DFT results

compound & space group & case & method & remark & maximum zone-center phonon frequency (no LO-TO splitting) [cm-1] & observed \\
\hline
SiC & P-6m2 & - & PBE & without LO-TO splitting & 858 & SiC (3-layer polytype, F-43m): highest zone-centre phonon 795 cm⁻¹ (Raman) \\
tetragonal LuTaO$_{4}$ (lutetium tantalate) & P$\bar{4}$m2 & at 6 GPa & PET-OMat-S (machine-learned potential) & without LO-TO splitting & 684 & - \\